Simulation summary

HSE06 gives intermetallic TiCu3 (space group Pm-3m, No. 221) (lattice parameters set to TiPd3 values) a net spin moment of 0.64 μ_B/atom. PBEsol+SOC gives L12 FePd3 (-1.6% uniaxial deformation along [110]) a net spin moment of 1.07 μ_B/atom. In experiments on unstrained FePd3 (Pm-3m), the saturation moment per atom is 1.147 μB (experimental moment per unit cell).